First-principles data

zinc-blende HfC in F-43m / PET-OMAD-S (machine-learned potential) / G<sub>VRH</sub> 42.56 GPa / Young's modulus (Voigt–Reuss–Hill average) 117.2 GPa / elastic stiffness constant C<sub>11</sub> 196.1 GPa / elastic stiffness constant C<sub>12</sub> 139.3 GPa / elastic stiffness constant C<sub>44</sub> 55.84 GPa / Poisson's ratio ν<sub>H</sub> in the Hill approximation 0.377; vs observed: HfC (Fm-3m): shear modulus = 195 GPa (room-temperature experiment of Brown et al. 1966), Young's modulus = 460 GPa; HfC (cubic, Fm-3m): Poisson's ratio = 0.18